Calculated properties

1. GaAl3As2P2 (Pm): PBEsol Hill-averaged shear modulus G_H 43.75 GPa, Hill-averaged Young's modulus 110.7 GPa, VRH Poisson's ratio 0.265, theoretical Vickers hardness (H_v, empirical model) 6.606 GPa, isotropic aggregate V_P 6.263 km/s, transverse sound velocity v_t of the polycrystalline aggregate 3.543 km/s
2. zinc silicon nitride (ZnSiN2) (R3m), neutral Cu in an interstitial position, 28-atom cell, from the pure elements: PBEsol (remark: doubtful: it includes the strain energy of another functional's geometry) E_f 4.41 eV
3. intermetallic W2Mo3 (C2/m), (100) surface, 6.5 Å film: EAM (force field) surface energy γ 2.54 J/m²
4. PdNiSi (palladium nickel silicide) (P3m1), (11-20) surface, 7.9 Å film: LDA density of states within about 0.2 eV of the Fermi energy 0.584 states/eV per atom
5. intermetallic RbAu4In2 (I4/mcm), neutral In-on-Au antisite defect, 28-atom cell: PBE+D4 density of states within about 0.4 eV of the Fermi energy 0.359 states/eV per atom
6. TiNbCN (I-4m2): PBE (remark: doubtful: it includes the strain energy of another functional's geometry) enthalpy of formation -1.10 eV atom⁻¹
7. Ga4TeSe3 (P2/m), ultrathin sheet, 2 layers: PBEsol+D3(BJ) EA 4.06 eV
8. HfZrN2 (hafnium zirconium nitride) (P-6m2): MACE-MPA-0 (machine-learned potential) cell volume per atom 12.0 Å³/atom
9. YGaO3 (yttrium gallium oxide) (R32): r2SCAN enthalpy of formation -2.82 eV atom⁻¹
10. HfTiGeSi3 (C2): r2SCAN cell volume per atom 15.5 Å³/atom
11. Y2HfO5 (yttrium hafnium oxide) (Cmcm), (001) surface, 5.4 Å film: PBEsol (remark: doubtful: it includes the strain energy of another functional's geometry) surface energy γ 1.43 J/m²
12. hafnium titanate (HfTiO4) (P2/c), (001) surface, 10.2 Å film: PBEsol0 calculated minimum direct band gap 5.175 eV
13. In2GaAs3 (indium gallium arsenide) (Imm2), (100) surface, 8.4 Å film: HSEsol EA 3.74 eV
14. TaNb2N3 (tantalum niobium nitride) (P-6m2), neutral Ta-on-Nb antisite defect, 24-atom cell, from the pure elements: PET-MAD-S 1.6 (machine-learned potential) E_f 0.00 eV
15. Ge2CO2 (I-4m2): MACE-MPA-0+D3(BJ) (machine-learned potential) compression modulus 99 GPa
16. Pb3Cd2Se5 (lead cadmium selenide) (C2/m), (010) surface, 9.0 Å film: HSEsol VBM depth below vacuum 5.21 eV
17. alpha-cristobalite SiO2 (P41212): PBE a-axis length 5.074 Å, lattice constant c 7.074 Å, density 2.191 g/cc, ⟨d_NN⟩ 1.636 Å, smallest interatomic separation 1.636 Å [experimental value: a = 4.96, c = 6.94 Å (α-cristobalite), density 2.26 g/cm³ (cristobalite, X-ray density, phase in fly ash sintered at 1200 C, X-ray diffraction)]
18. MoCrC2 (molybdenum chromium carbide) (P63/mmc), neutral Mo-on-Cr antisite defect, 32-atom cell, from the pure elements: r2SCAN+rVV10 (remark: doubtful: it includes the strain energy of another functional's geometry) E_f -0.23 eV
19. In6Se3Te2S (Cm), ultrathin sheet, 2 layers: r2SCAN+D4 energy of cleavage 0.20 J/m²
20. Ta3NbC4 (tantalum niobium carbide) (C2/m), (010) surface, 6.3 Å film: PBEsol density of states within about 0.2 eV of the Fermi energy 0.409 states/eV per atom
21. cubic caesium cadmium chloride: LDA calculated band gap 1.45 eV [experimental value: CsCdCl3 (P63/mmc): optical gap 4.75 eV (optical absorption)]
22. manganese(II) selenide (MnSe) (R-3m), Sb dopant on a Se site, 1 in 14: PBEsol (remark: doubtful) net spin magnetic moment per cell 0.002 Bohr magnetons, maximum atom-resolved spin moment 3.957 Bohr magnetons
23. NiS2O8 (R3), Cl substituting for O (site 4 of 8), 1 in 24: r2SCAN net spin magnetic moment per cell 1 Bohr magnetons, maximum atom-resolved spin moment 1.066 Bohr magnetons
24. α-Sr3P2O8 (R-3m), neutral Sr vacancy (6-fold site), 52-atom cell: r2SCAN calculated largest gap near E_F 6.355 eV, calculated gap between the highest occupied and lowest unoccupied levels 0.031 eV